Calculated properties

1. Cd<sub>2</sub>HgS<sub>2</sub>Se [#156]: PBE average volume per atom 28 Å³ per atom
2. SnCdSSe, sheet: PBEsol (remark: without LO-TO splitting) highest phonon wavenumber at q = 0 (without LO–TO splitting) 270 cm^-1
3. SrCr2As2 [I4/mmm], +3.6% uniaxial strain along [001], other dimensions held: r²SCAN (remark: doubtful: it relaxed to a cell whose proportions differ from the given one's by over 8%) DOS within ~0.2 eV of E<sub>F</sub> 0.701 states/eV per atom, largest local magnetic moment (spin contribution) 3.456 μB, strain energy per atom 4.492 meV/atom, axial stress under uniaxial loading (tensile positive) 1.892 GPa [experiment: unstrained SrCr2As2 (I4/mmm): ordered moment 1.9 μB (polycrystal, for Cr, 12 K, neutron powder diffraction)]
4. GeTiO<sub>4</sub> [#149]: HSEsol calculated minimum direct band gap 5.784 eV
5. Cs2CuAsBr6 [P4/mmm]: PET-OMat-S (machine-learned potential) average volume per atom 32 Å³ per atom
6. BaMnWHfO<sub>6</sub> [#216]: PBEsol heat of formation -1.9 eV atom⁻¹
7. zinc-blende SiGe [F-43m]: MS2 (remark: without LO-TO splitting) highest phonon wavenumber at q = 0 (without LO–TO splitting) 426 cm^-1 [experiment: Si0.5Ge0.5 (diamond-type random alloy, Fd-3m): highest zone-centre phonon 490 cm⁻¹ (film, 300 K, Raman scattering)]
8. Ca<sub>2</sub>TiSiO<sub>6</sub> [#123], uniaxial strain ε = -1.5% along [001]: PBE mean transverse normal strain 0.375 %
9. AuSbTe2 [R3m], -1% biaxial strain in the (0001) plane: LDA average volume per atom 26 Å³ per atom
10. RuMo3Si8 [Cmmm]: PBEsol mass per unit volume 5.670 g/cm^3, ⟨d<sub>NN</sub>⟩ 2.484 angstrom, lattice parameter a 6.849 angstrom, unit cell dimension b 14.82 angstrom, c 3.540 angstrom, avg. NN distance at the Mo site (8 neighbors) 2.555 angstrom
11. B1 LaS: PBE average volume per atom 25 Å³ per atom [experiment: volume 24.24 Å³/atom (diffraction)]
12. cubic Cu<sub>3</sub>N, uniaxial strain ε = -3.6% along [001]: HSE06 calculated minimum direct band gap 1.485 eV [experiment: Cu3N (Pm-3m): smallest direct gap 2.15 eV (film, deposited in pure N2 at 5.0 Pa, Tauc plot)]